When Ni2CuAg5 in P2/m is calculated with EAM (force field), the Hill shear modulus is 38.08 GPa, the Young's modulus E in the Hill approximation is 103.1 GPa, the highest Γ-point phonon frequency of the simulation cell is 221.8 cm⁻¹, the ΔE_mix vs. R-3m NiCu3 and R-3m NiAg3 is 30.60 meV atom⁻¹, the Poisson's ratio from the Hill-averaged bulk and shear moduli is 0.354 and the longitudinal sound velocity vl (polycrystalline) is 4.156 km/s.

When CaMgAsO4F in C2/c (at 12 GPa) is calculated with r2SCAN meta-GGA, the lattice parameter along the a axis is 6.458 Å, the b-axis length is 8.750 Å, the lattice constant c is 6.744 Å, the calculated density is 4.215 g/cm³, the avg. NN distance rNN is 1.783 Å and the min. Ca–1NN distance is 2.199 Å. In the lab, CaMgAsO4F (C2/c) shows a = 6.683, b = 8.95 Å (X-ray diffraction, on the paper's own axes). In the lab, CaMgAsO4F (tilasite, C2/c) at ambient pressure shows a density of 3.7 g/cm³.